Q: What does SevenNet-0 (machine-learned potential) give for AuC2GeW4 (space group P-6m2, #187)?
A: The ΔHf is 0.02 eV atom⁻¹.

Task: estimate the r2SCAN result for Ge2Ni2SeTe (space group P2_1, #4).
Answer: ΔHf -0.19 eV atom⁻¹

Q: What does PBEsol give for ScIrFeB2 (space group I-4m2)?
A: The wavenumber of the lowest-lying optical phonon at the Brillouin zone centre (negative if imaginary) is 187.9 cm⁻¹.

Task: estimate the OFR2 result for Mn3Si (space group Pm-3n) (remark: doubtful).
Answer: cell volume per atom 10.7 Å^3/atom
Experimentally, Mn3Si (Fm-3m) has a volume of 11.67 Å³/atom (diffraction).

Task: estimate the r2SCAN+rVV10 result for Sn2Zn2TeSSe2 (space group P3m1) (at 6 GPa).
Answer: cell volume per atom 24.0 Å^3/atom

Task: estimate the r2SCAN result for AgF6Ru (space group P-31c, #163) (P = 5 GPa).
Answer: largest atomic spin magnetic moment 1.726 μ_B

Q: What does MS-PBEl give for Ge3S2SeSnTe (space group Cm, #8) (P = 0.5 GPa) (remark: doubtful: the gap is so narrow that the bands may be crossed or inverted)?
A: The theoretical band gap Eg is 0.09 eV.

Q: What does HSE06 give for AuMn4Ta (space group F-43m, #216) (remark: doubtful)?
A: The wavenumber of the lowest-lying optical phonon at the Brillouin zone centre (negative if imaginary) is -54.21 cm⁻¹.

Task: estimate the r2SCAN result for low cristobalite (O2Si).
Answer: wavenumber of the lowest-lying optical phonon at the Brillouin zone centre (negative if imaginary) 48.87 cm⁻¹

Q: What does PET-MAD-S 1.6 (machine-learned potential) give for Al2CuMo (space group P4/mmm, #123) (+2.4% (100) biaxial strain, out-of-plane dimension fixed)?
A: The ΔE vs. the undeformed cell is 15.12 meV/atom and the average of the two in-plane principal stresses (tension taken as positive) is 6.736 GPa.

Q: What does PET-OMat-S (machine-learned potential) give for BaPtS6Te (space group P312, #149)?
A: The cell volume per atom is 27.2 Å^3/atom.

Q: What does WC give for OTi2Zr2 (space group P4/mmm, #123) (-0.8% (110) biaxial strain)?
A: The average DOS within approximately ±0.2 eV of the Fermi level is 1.135 states/eV per atom.

Task: estimate the r2SCAN+rVV10 result for Cr2MoN4V (space group P-6m2, #187) (-0.75% (0001) biaxial strain).
Answer: cell volume per atom 8.5 Å^3/atom

Task: estimate the RPA@r2SCAN result for Co2IrSc (space group P4/mmm, #123) (remark: doubtful: a missing or small moment may come from starting with too little spin, or none).
Answer: ΔHf -0.21 eV atom⁻¹

Q: What does GFN1-xTB (tight binding) give for AuRh7 (space group Fm-3m, #225) (-2.4% [110] uniaxial strain)?
A: The cell volume per atom is 14.6 Å^3/atom.

Q: What does LDA give for Te2V (space group R3m, #160) (P = 1 GPa) (remark: doubtful: differences from other cells or methods may come from unequal k-meshes, smearings or other settings)?
A: The net magnetization is 0.19 μB/atom.

Q: What does r2SCAN give for SrRhHgGa2 (space group P4/mmm)?
A: The optical reflectance for 589 nm light is 46.36 %, the n at 589 nm is 3.257, the n at 193 nm is 1.110 and the Im(ñ) at 193 nm is 1.779.

Q: What does r2SCAN give for C15 HfW2?
A: The mass density is 16.61 g/cm³, the avg. NN distance rNN is 2.837 angstrom, the lattice parameter a is 7.587 angstrom and the mean Hf-site bond distance (CN = 16) is 3.180 angstrom.
Experimentally, HfW2 (Fd-3m) has a density of 17.03 g/cm³ (Cu2Mg type) and a = 7.594 Å (MgCu2 type).

Task: estimate the Stillinger-Weber (force field) result for HgSe7TeZn7 (space group P3m1, #156) (-2% [0001] uniaxial strain).
Answer: cell volume per atom 23.9 Å^3/atom

Task: estimate the PBEsol result for HgNaSe (space group C2/m, #12) (+2% axial strain along [001] at fixed cross-section).
Answer: avg. NN distance rNN 2.632 angstrom, shortest Hg–neighbor distance in the first coordination shell 2.512 angstrom and distance from mercury to the furthest atom in its first coordination sphere 2.614 angstrom

Task: estimate the rev-vdW-DF2 result for Cl6Mo (space group P-31m, #162) (P = 2 GPa) (remark: doubtful).
Answer: harmonic average of the effective mass of holes over crystal directions 0.581 mₑ

Q: What does r2SCAN+rVV10 give for C12H14MnN4O14 (space group P-1, #2) (remark: without LO-TO splitting)?
A: The highest phonon wavenumber at q = 0 (without LO–TO splitting) is 3702 cm⁻¹.

Task: estimate the r2SCAN+rVV10 result for C7H6N4O (space group P-1, #2).
Answer: harmonic average of the effective mass of holes over crystal directions 4.622 mₑ

Task: estimate the PET-OMat-S (machine-learned potential) result for Mg3RuAu2 (space group P4/mmm).
Answer: Voigt–Reuss–Hill shear modulus 34.45 GPa, isotropic Young's modulus in the Voigt–Reuss–Hill (VRH) scheme 91.77 GPa, c11 109.7 GPa, c12 86.01 GPa, c13 72.75 GPa and c33 136.5 GPa

Q: What does LDA+U give for NaNi2In2 (space group C2/m)?
A: The average DOS within approximately ±0.2 eV of the Fermi level is 0.566 states/eV per atom.

Q: What does PBEsol give for Hf5Ta (space group P-62m)?
A: The average DOS within approximately ±0.2 eV of the Fermi level is 1.235 states/eV per atom.

Task: estimate the AM05 result for MoNbO5 (space group P4/nmm, #129).
Answer: ΔHf -2.34 eV atom⁻¹

Task: estimate the SevenNet-0 (machine-learned potential) result for B2CoFe2 (space group Immm, #71) (remark: without LO-TO splitting).
Answer: highest phonon wavenumber at q = 0 (without LO–TO splitting) 888 cm⁻¹

Task: estimate the PET-OMAD-S (machine-learned potential) result for PdSn4 (space group Ccce, #68) (+1% (001) biaxial strain).
Answer: cell volume per atom 23.7 Å^3/atom
When unstrained PdSn4 (Ccce) is measured, the volume is 23.55 Å³/atom (diffraction).

Q: What does HSE06 give for AlBBaF2O3 (space group P6_3/m, #176) (P = 12 GPa) (remark: doubtful: two programs disagree under PBEsol)?
A: The harmonic average of the effective mass of holes over crystal directions is 3.377 mₑ.

Task: estimate the r2SCAN result for η-AuSn4 (space group Ccce) (+4.5% shear strain between [010] and [001]).
Answer: avg. NN distance rNN 2.882 angstrom, shortest Sn–neighbor distance in the first coordination shell 2.877 angstrom and distance from tin to the furthest atom in its first coordination sphere 3.069 angstrom

Task: estimate the rVV10 result for 1T-Se2V (P = 0.5 GPa).
Answer: cell volume per atom 20.6 Å^3/atom